Computed values

We ran HISS on the (11-20) surface of NiAgCu2In2 (space group P3m1) (8.8 Å film) (remark: doubtful: it includes the strain energy of another functional's geometry) and found that its surface energy σ is 1.06 J/m^2. When a (100)-oriented BiIn₂Ti₅ surface (space group I4/mmm) (10.4 Å film) is calculated with HISS, the work function is 4.20 eV. When the (10-10) surface of Nb2RhAl3 (space group P63/mmc) (13.5 Å film) is calculated with PBEsol+DMFT, the theoretical band gap Eg is 0.00 eV. When CuIrMg₄ (space group P4/mmm) is calculated with r2SCAN meta-GGA, the unit-cell edge length a is 3.208 Å, the c-axis length is 9.899 Å, the density is 5.755 g/cc, the mean nearest-neighbour (NN) spacing is 2.691 Å and the minimum distance between any two atoms is 2.669 Å. We ran HISS on a (100)-oriented NiFeHfSi₂ surface (space group I4̄m2) (7.4 Å film) and found that its near-Fermi-level density of states (DOS, window half-width ≈ 0.2 eV) is 0.289 states/eV per atom, its spin polarization near the Fermi level is 29.26 % and its maximum local spin moment is 2.605 μ_B. When Mo₄Ta₄Nb (space group Imm2) is calculated with r2SCAN meta-GGA, the mean separation ⟨d⟩ between tantalum and its 8 closest neighbors is 2.818 Å. We ran HSE06+D3 on a 2D sheet of ZrSSe (space group P2/m) (3 layers) and found that its electron affinity is 5.23 eV. When S at the As position (SAs) in Al₃CuAs₂Se₂ (space group P4̄m2) (1 in 8) is calculated with r2SCAN meta-GGA, the unit-cell edge length a is 3.974 Å, the c-axis length is 11.18 Å, the average of the 4 shortest interatomic distances from the doping site is 2.438 Å and the volumetric strain based on volume per atom is -0.742 %. When Mg4IrPdGe2 (space group P-6m2) is calculated with HSE03, the C33 is 147.8 GPa, the C44 is 54.31 GPa and the isotropic Poisson ratio (VRH) is 0.249. When Al₃PtLa₂ (space group R3̄m) is calculated with SCAN, the near-Fermi-level density of states (DOS, window half-width ≈ 0.4 eV) is 0.539 states/eV per atom. We ran HSE06 hybrid DFT on the (110) surface of TiV5Mn4 (space group P4/mmm) (8.1 Å film) and found that its work function is 4.74 eV. When a (101)-oriented tetragonal scheelite VBiO₄ surface (9.3 Å film) is calculated with DFT (PBEsol), the surface energy σ is 0.43 J/m^2. When a neutral Ga-on-Y antisite (GaY) in Ga₇PdY₂ (space group P4̄m2) (30-atom cell, from the pure elements) is calculated with MACE-MPA-0 (machine-learned potential) (remark: doubtful: the cell's symmetry or starting geometry may have kept it from a lower structure), the formation energy E_f is 2.46 eV. We ran SOGGA on orthorhombic Sb2Se3 (space group Pnma) (remark: doubtful: it includes the strain energy of another functional's geometry) and found that its E_f is -0.24 eV per atom. When it is measured, the formation enthalpy is -127.9 kJ/mol (powder, 298.15 K, direct-synthesis block calorimetry). When a 2D sheet of HfSSe (space group C2/m) (5 layers) is calculated with DFT-LDA, the VBM depth below vacuum is 5.98 eV. We ran r2SCAN meta-GGA on the (100) surface of Sr2Ag2Ge (space group C2/c) (9.8 Å film) and found that its near-Fermi-level density of states (DOS, window half-width ≈ 0.2 eV) is 0.442 states/eV per atom. When GaPd₂CaGe (space group P4/nmm) is calculated with r2SCAN meta-GGA, the unit-cell edge length a is 4.177 Å and the c-axis length is 10.70 Å. We ran vdW-DF on a neutral O vacancy defect (VO) (site 2 of 3) in Zn₂CdO₃ (space group Cc) (36-atom cell, from the pure elements) (remark: doubtful: it includes the strain energy of another functional's geometry) and found that its formation energy E_f is 3.53 eV. We ran DFT (PBEsol) on Cu at the Ni position (CuNi) in NiCo₃BaO₈ (space group R3̄m) (1 in 4) and found that its total spin magnetic moment of the cell is 7 μ_B and its maximum local spin moment is 0.849 μ_B. When a (110)-oriented Au₂ScSi surface (space group Cmcm) (11.1 Å film) is calculated with DFT-LDA, the theoretical band gap Eg is 0.00 eV. When the (11-20) surface of Co2PdNi (space group P-6m2) (3.8 Å film) is calculated with HSE06 hybrid DFT (remark: doubtful: the cells may be in different spin or electronic states, so their differences needn't come from the stated change), the near-Fermi-level density of states (DOS, window half-width ≈ 0.2 eV) is 0.229 states/eV per atom, the spin polarization near the Fermi level is -7.92 % and the maximum local spin moment is 2.292 μ_B. When Ga at the Al position (GaAl) in AlIrZrMg (space group F4̄3m) (12.5% Ga) is calculated with HSE06 hybrid DFT, the theoretical widest band gap in the vicinity of the Fermi level is 1.429 eV and the theoretical energy gap between occupied and unoccupied states is 1.429 eV. We ran r2SCAN meta-GGA on a (110)-oriented SnCu₂Sc₂ surface (space group Cmmm) (15.8 Å film) and found that its work function is 3.32 eV. We ran r2SCAN meta-GGA on a (101̄0)-oriented GaIr₃Y₂ surface (space group P6₃/mmc) (14.2 Å film) and found that its surface energy σ is 2.03 J/m^2. When a (112̄0)-oriented AuMn₄C₂As surface (space group P6̄m2) (7.4 Å film) is calculated with DFT (PBEsol), the near-Fermi-level density of states (DOS, window half-width ≈ 0.2 eV) is 0.591 states/eV per atom, the spin polarization near the Fermi level is -28.82 % and the maximum local spin moment is 2.609 μ_B. When Ba at the La position (BaLa) in TaLaO₄ (space group Cmc2₁) (1 in 4) is calculated with DFT (PBEsol), the total spin magnetic moment of the cell is 1 μ_B and the maximum local spin moment is 0.251 μ_B. We ran DFT (PBEsol) on In at the Hg position (InHg) in ordered Cs₀.₅Rb₀.₅Cd₀.₅Hg₀.₅Sb (space group P3m1) (1 in 4) (remark: doubtful) and found that its total spin magnetic moment of the cell is 0.439 μ_B and its maximum local spin moment is 0.044 μ_B. We ran HISS on the (100) surface of Be2SnSiP4 (space group I-4) (5.2 Å film) and found that its electron affinity is 4.46 eV. When La4CuO7 (space group C2/m) is calculated with DFT (PBEsol), the near-Fermi-level density of states (DOS, window half-width ≈ 0.4 eV) is 0.061 states/eV per atom. We ran r2SCAN meta-GGA on Mn at the Ti position (MnTi) (8-fold site) in Ti₅Ge₃O (space group P6₃/mcm) (1 in 20) and found that its near-Fermi-level density of states (DOS, window half-width ≈ 0.4 eV) is 0.565 states/eV per atom. When a (112̄0)-oriented AuYSi surface (space group P6̄m2) (6.4 Å film) is calculated with HSE06 hybrid DFT, the work function is 4.14 eV. We ran SOGGA on La at the Sc position (LaSc) in Ga₃RhSc₃Si₂ (space group P31m) (1 in 9) and found that its near-Fermi-level density of states (DOS, window half-width ≈ 0.4 eV) is 0.352 states/eV per atom.